## Pd3AgCuIn [P3m1]
LDA results
DOS near EF (about ±0.2 eV): 0.349 states/eV per atom

## ordered Ba0.5Sr0.5TiO3 [I4mm], biaxially strained by +2.4% in the (001) plane
PBEsol results
strain energy: 13.44 meV atom⁻¹
mean in-plane normal stress in the tension-positive convention: 7.405 GPa

## Li2Sb2O3Te3 [R3], -1% axial strain in the [0001] direction
PBEsol results
average volume per atom: 20.5 Å³ per atom

## Te [C2/m]
PET-MAD-S 1.6 (machine-learned potential) results
average volume per atom: 32.5 Å³ per atom
measured: Te (P3121): volume = 33.94 Å³/atom (diffraction)

## VMoSi4 [Cmmm]
PBE results
density: 5.414 g/cm3
mean nearest-neighbour distance: 2.582 Å
unit cell dimension a: 4.506 Å
b-axis lattice constant: 7.844 Å
lattice constant c: 4.499 Å
mean distance d_avg of the 10 nearest atoms from the V site: 2.600 Å

## Cs2ScInBr6 [Fm-3m]
LDA results
remark: doubtful: it includes the strain energy of another functional's geometry
heat of formation: -1.91 eV atom⁻¹

## Sn2ZrS6, nanosheet, with the lattice vectors of Sn2GeS6
HSE06 results
calculated band gap: 1.80 eV

## HfZrCN [P2/m], started as P2/m (form 1)
SevenNet-0 (machine-learned potential) results
average volume per atom: 12.4 Å³ per atom

## BaPbTi2O6 [Amm2]
SCAN results
average volume per atom: 12.7 Å³ per atom

## 413 MAX phase Ti4AlN3, biaxially strained by -2% in the (0001) plane
WC results
calculated band gap: 0.00 eV
measured: unstrained Ti4AlN3 (P63/mmc): band gap = 0 eV (a metal, no gap)

## CsCrOF3 [Pbam]
PBE+U results
magnetic moment: 0.00 μB/atom

## ordered Cd0.5Zn0.5S [P3m1], P3m1-type order, 38% pairs of dissimilar atoms
SevenNet-0 (machine-learned potential) results
E_rel (reference: P3m1 ordering, 25% unlike pairs): -0.578 meV atom⁻¹

## Ti2Si3C3Sn2 [R3m]
LDA results
DOS near EF (about ±0.2 eV): 0.656 states/eV per atom
spin polarization near EF: 5.65 %
largest on-site spin moment: 0.379 μ_B

## post-perovskite NaMgF3, unrelaxed symmetry: Cmcm
PBEsol results
bulk modulus B0: 65 GPa
measured: bulk modulus = 54 GPa (powder, high-pressure XRD equation of state extrapolated to zero pressure)

## half-Heusler LuNiBi
r2SCAN results
unit cell dimension a: 6.361 Å
density: 11.42 g/cm3
mean nearest-neighbour distance: 2.755 Å
measured: a = 6.335 Å (polycrystal, powder X-ray diffraction)

## V3Mo [Fm-3m]
SevenNet-0 (machine-learned potential) results
average volume per atom: 14.0 Å³ per atom

## YAgSn [P-62m]
PET-OMAD-S (machine-learned potential) results
elastic constant C44: 54.52 GPa
Poisson's ratio (Hill): 0.276
isotropic aggregate VP: 4.097 km s⁻¹
polycrystalline shear wave velocity: 2.277 km s⁻¹
θD from the mean sound velocity: 266.8 K

## ordered Si0.5Ge0.125Sn0.375 [Cmm2], biaxially strained by +0.8% in the (001) plane
PBEsol results
DOS near EF (about ±0.2 eV): 0.035 states/eV per atom
strain energy: 0.974 meV atom⁻¹
mean in-plane normal stress in the tension-positive convention: 0.848 GPa

## MgTaNbO6 [P-421m], -2.4% strain along [001], no Poisson relaxation
r2SCAN results
strain energy: 8.742 meV atom⁻¹
applied uniaxial stress (σ > 0 for tension): -10.50 GPa

## TaNb2VO10 [Amm2]
PBEsol results
heat of formation: -2.61 eV atom⁻¹

## Sc4COCl4, nanosheet, under an in-plane biaxial strain of +1.5%
PBEsol results
mean nearest-neighbour distance: 2.384 Å
thickness between the outermost atoms: 5.675 Å
shortest bond length from Sc to its first coordination sphere: 2.250 Å
maximum first-shell bond length around scandium: 2.578 Å

## ordered SrZr0.5Hf0.5O3 [Amm2], input structure: Amm2 (No. 38)
MACE-MPA-0 (machine-learned potential) results
average volume per atom: 14.6 Å³ per atom

## ThSn2O6 [P-31m]
SevenNet-0 (machine-learned potential) results
average volume per atom: 14.3 Å³ per atom

## simple cubic Sn
r2SCAN results
bulk modulus B0: 54 GPa
measured: Sn (I41/amd): bulk modulus = 52 GPa (polycrystal, annealed, commercial purity)

## TiNiCuAl [P4mm]
LAK results
remark: doubtful: it includes the strain energy of another functional's geometry
heat of formation: -0.33 eV atom⁻¹

## TaNb3 [Pm-3n]
PW91 results
remark: doubtful
DOS near EF (about ±0.2 eV): 1.343 states/eV per atom

## Sc2InHf2N5 [R-3m], +2% uniaxial strain along [11-20], other dimensions held
PBE results
mean nearest-neighbour distance: 2.275 Å
shortest bond length from Sc to its first coordination sphere: 2.268 Å
maximum first-shell bond length around scandium: 2.300 Å

## Si3C2 [Cm], +0.8% axial strain in the [010] direction
GFN1-xTB (tight binding) results
DOS near EF (about ±0.2 eV): 0.220 states/eV per atom
strain energy: 0.343 meV atom⁻¹
applied uniaxial stress (σ > 0 for tension): 1.113 GPa

## VW2CN2 [P3m1]
PBEsol results
heat of formation: -0.60 eV atom⁻¹

## MnFePt2Ni4 [C2/m], +1.5% axial strain in the [001] direction
PBE results
unit cell dimension a: 8.978 Å
b-axis lattice constant: 5.315 Å
lattice constant c: 5.292 Å
density: 11.97 g/cm3
mean nearest-neighbour distance: 2.608 Å
shortest bond length from Fe to its first coordination sphere: 2.608 Å

## SrY2SnO6 [R32]
PBE results
remark: doubtful
directionally averaged hole effective mass (harmonic mean): 2.434 m0

## TlLiTi4O8 [F-43m]
MACE-MPA-0 (machine-learned potential) results
remark: without LO-TO splitting
highest-frequency Γ mode without LO–TO splitting: 603 cm⁻¹